- tetragonal LiBe2SiGe in P4/nmm, -1.5% (001) biaxial strain, out-of-plane dimension fixed: MACE-MPA-0 (machine-learned potential) E(ε) − E(0) 3.235 meV per atom, average in-plane normal stress (+ tensile, − compressive) -2.515 GPa
- rock-salt TbAs, +0.5% [110] uniaxial strain: GGA-PBEsol average volume per atom 23.9 Å3/atom; vs measured: unstrained TbAs (Fm-3m): volume 24.69 Å³/atom (diffraction)
- AgCuCl2 in R3m, at 1.5 GPa: AM05 average volume per atom 21.1 Å3/atom
- trigonal GeSSe in P3m1: PBE+D3(BJ) (remark: without LO-TO splitting) top zone-centre optical mode 378 cm⁻¹
- monoclinic cesium strontium iron arsenide CsSrFe4As4 in C2/m: GGA-PBEsol (remark: doubtful) length of lattice vector a 13.99 Å
- HfSi3O8 in C2, -1.6% uniaxial strain along [001]: GGA-PBE E(ε) − E(0) 0.737 meV per atom, σ_uniaxial (tensile > 0) -0.534 GPa
- orthorhombic iridium hafnium niobium oxide IrHf2NbO8 in Cmm2: r²SCAN (remark: doubtful: it includes the strain energy of another functional's geometry) ΔH_f -2.84 eV atom⁻¹
- rhombohedral barium lanthanum tin oxide BaLaSn2O6 in R32, at p = 3 GPa: GGA-PBE length of lattice vector a 5.964 Å, lattice parameter c 14.41 Å, crystal density 6.839 g cm⁻³, avg. NN distance r_NN 2.221 Å, d_min(Ba–first shell) 2.655 Å, longest Ba–X distance (X = first-shell neighbor) 2.655 Å
- trigonal InGaPAs in P3m1: PBE+rVV10L (remark: doubtful: it includes the strain energy of another functional's geometry) ΔH_f -0.22 eV atom⁻¹
- rutile GeO2: PBE+D3 stiffness matrix element C33 459.9 GPa, stiffness matrix element C44 113.7 GPa, ν_H 0.263, longitudinal sound speed in the polycrystalline material 7.463 km/s, v_t (polycrystal) 4.232 km/s, Θ_D (elastic) 652.6 K; vs measured: C33 599.4 GPa (single crystal, ultrasonics), C44 161.5 GPa (rutile structure, 298 K), Poisson's ratio 0.256 (rutile, 293 K, Hill average of single-crystal elastic constants, ultrasonic pulse), longitudinal speed of sound 8.56 km/s (rutile, 298 K), transverse speed of sound 4.902 km/s (rutile, 293 K, Hill average of single-crystal elastic constants, ultrasonic pulse), Debye temperature 870 K (tetragonal)
- hexagonal molybdenum chromium sulfide MoCrS4 in P-6m2, +2.4% (0001) biaxial strain, out-of-plane dimension fixed: r²SCAN+rVV10 E(ε) − E(0) 16.69 meV per atom, average in-plane normal stress (+ tensile, − compressive) 6.161 GPa
- Ta2ZnGe in Pmmm: GGA-PBE (remark: without LO-TO splitting) top zone-centre optical mode 223 cm⁻¹
- tetragonal strontium zinc fluoride SrZnF4 in P4/mmm: GGA-PBEsol crystal density 4.875 g cm⁻³, avg. NN distance r_NN 2.276 Å, length of lattice vector a 3.766 Å, lattice parameter c 5.500 Å, mean Zn-site bond distance (CN = 8) 2.247 Å
- tetragonal intermetallic TaWAl6 in P4/mmm: GGA-PBEsol average volume per atom 15.3 Å3/atom
- cubic intermetallic LiRhAl2 in Fm-3m: GGA-PBEsol bulk modulus B_0 127 GPa
- tetragonal intermetallic NiCu3Al4 in P4/mmm, ε_biax = +0.75% in the (110) plane: GGA-PBEsol average volume per atom 12.7 Å3/atom
- rhombohedral manganese nickel sulfide MnNiS2 in R-3m: r²SCAN net magnetic moment μ 1.19 Bohr magnetons per atom
- Al4PAs2Sb in Pmm2: GGA-PBEsol lowest zone-center optical phonon frequency (negative if imaginary) 64.72 cm⁻¹
- orthorhombic zirconium niobium germanide Zr2NbGe6 in C222: PET-OMat-S (machine-learned potential) (remark: without LO-TO splitting) top zone-centre optical mode 245 cm⁻¹
- trigonal indium gallium phosphide InGaP2 in P3m1, -0.8% [0001] uniaxial strain: GFN1-xTB (tight binding) average volume per atom 24.1 Å3/atom
- InAl5N5Sb in P3m1: optB88-vdW average volume per atom 14.3 Å3/atom
- tetragonal scandium indium nitride Sc5In2N7 in I4/mmm, ε_biax = +1% in the (110) plane: GGA-PBE (remark: doubtful: the gap is so narrow that the bands may be inverted) direction-averaged hole mass m_h (harmonic mean) 0.383 m_e
- TiO2(B) in C2/m: MACE-MPA-0 (machine-learned potential) average volume per atom 12.3 Å3/atom; vs measured: TiO2 (P42/mnm): volume 10.39 Å³/atom (300 K, diffraction)
- monoclinic tantalum vanadium oxide Ta3VO10 in Pm, ε_biax = +3.6% in the (001) plane: HSE03 computed band gap 2.68 eV
- orthorhombic Ga2PAs in Cmm2, -1% [100] uniaxial strain: PET-MAD-S 1.6+D3(BJ) (machine-learned potential) average volume per atom 21.0 Å3/atom
- AlTa2C3 in Cmcm: PET-OMat-S (machine-learned potential) ΔH_f -0.32 eV atom⁻¹
- trigonal WSiC2 in P3m1, P3m1 chemical order, 25% hetero-pairs: r²SCAN crystal density 8.467 g cm⁻³, avg. NN distance r_NN 1.934 Å, length of lattice vector a 3.106 Å, lattice parameter c 22.15 Å
- tetragonal molybdenum germanide Mo5Ge3 in I4/mcm: GGA-PBE (remark: doubtful: it includes the strain energy of another functional's geometry) ΔH_f -0.08 eV atom⁻¹
- orthorhombic MoReS2Te2 in Imm2, +2% (001) biaxial strain, out-of-plane dimension fixed: PET-OMAD-S (machine-learned potential) E(ε) − E(0) 7.728 meV per atom, average in-plane normal stress (+ tensile, − compressive) 2.750 GPa
- orthorhombic Sn8S2Se3Te3 in Pmm2, ε_biax = +2% in the (010) plane: GGA-PBE E(ε) − E(0) 4.285 meV per atom, average in-plane normal stress (+ tensile, − compressive) 1.123 GPa
- hexagonal Ta4C3Si in P63/mmc: GGA-PBEsol stiffness matrix element C33 416.0 GPa, stiffness matrix element C44 235.5 GPa, ν_H 0.262, longitudinal sound speed in the polycrystalline material 6.078 km/s, v_t (polycrystal) 3.451 km/s, Θ_D (elastic) 495.9 K
- rhombohedral manganese iron titanium oxide MnFeTi2O6 in R3, at p = 1.5 GPa: GGA-PBEsol average volume per atom 10.0 Å3/atom